First-principles data

1. Ir3Pd in Pm-3m: revPBE volume 14.8 Å³/atom
2. zinc-blende boron phosphide in F-43m: MS2 volume 11.6 Å³/atom; vs expt.: volume = 11.77 Å³/atom (diffraction)
3. hcp silver, biaxially strained by +0.5% in the (0001) plane: PET-MAD-S 1.6 (machine-learned potential) volume 17.6 Å³/atom; vs expt.: unstrained Ag (P63/mmc): volume = 17.81 Å³/atom (diffraction)
4. trigonal InGa2P3 in P3m1: PET-OMAD-S (machine-learned potential) volume 21.9 Å³/atom
5. α-gallium: revPBE+D3(BJ) volume 19.4 Å³/atom; vs expt.: volume = 19.47 Å³/atom (diffraction)
6. tetragonal CuMo in P4/mmm: r2SCAN volume 13.5 Å³/atom
7. hexagonal diamond silicon: MACE-MPA-0 (machine-learned potential) volume 20.6 Å³/atom; vs expt.: Si (Fd-3m): volume = 20.02 Å³/atom (diffraction)
8. rock-salt sodium bromide: PBE+D3(BJ) volume 25.9 Å³/atom; vs expt.: volume = 26.65 Å³/atom (305 K, diffraction)
9. rock-salt sodium chloride in Fm-3m: PBEsol volume 22.1 Å³/atom; vs expt.: volume = 21.99 Å³/atom (293 K, diffraction)
10. nitratine (NaNO3) in R-3c: r2SCAN volume 12.0 Å³/atom; vs expt.: volume = 12.48 Å³/atom (293 K, diffraction)
11. MgCdHgS3 in P3m1: PBEsol volume 24.3 Å³/atom
12. trigonal Cd2CaP2 in P-3m1: PBE volume 22.7 Å³/atom; vs expt.: volume = 22.28 Å³/atom (diffraction)
13. rock-salt HfN in Fm-3m: SevenNet-l3i5 (machine-learned potential) volume 11.7 Å³/atom; vs expt.: volume = 11.53 Å³/atom (diffraction)
14. rock-salt lithium chloride, under an applied pressure of 2.5 GPa: PBE+D3 volume 15.6 Å³/atom; vs expt.: LiCl (Fm-3m) at ambient pressure: volume = 17.00 Å³/atom (diffraction)
15. tetragonal TiSiC2 in P-4m2, biaxially strained by +1% in the (110) plane: PET-OMat-S (machine-learned potential) volume 12.0 Å³/atom
16. tetragonal B2NAs in P-4m2: LDA volume 9.3 Å³/atom
17. wurtzite silicon carbide: PBE volume 10.5 Å³/atom; vs expt.: volume = 10.34 Å³/atom (diffraction)
18. NiAs-type titanium arsenide: LDA volume 16.7 Å³/atom
19. cubic zinc oxide in F-43m, biaxially strained by +2% in the (111) plane: PBE+D4+U volume 11.2 Å³/atom; vs expt.: unstrained ZnO (P63mc): volume = 11.90 Å³/atom (293 K, diffraction)
20. rock-salt ScBi in Fm-3m: PBEsol volume 26.2 Å³/atom
21. D019 trititanium aluminide, under an applied pressure of 3 GPa: EAM (force field) volume 16.8 Å³/atom; vs expt.: Ti3Al (P63/mmc) at ambient pressure: volume = 16.72 Å³/atom (300 K, diffraction)
22. AlNb2C MAX phase, uniaxially strained by +1.2% along [0001]: PET-OMAD-S (machine-learned potential) volume 14.4 Å³/atom
23. B2 NiAl in Pm-3m, at 5 GPa: PET-OMAD-S (machine-learned potential) volume 11.4 Å³/atom; vs expt.: NiAl (Pm-3m) at ambient pressure: volume = 11.96 Å³/atom (diffraction)
24. ilmenite-type zinc metasilicate in R-3: LDA volume 8.7 Å³/atom; vs expt.: ZnSiO3 (C2/c): volume = 11.05 Å³/atom (diffraction)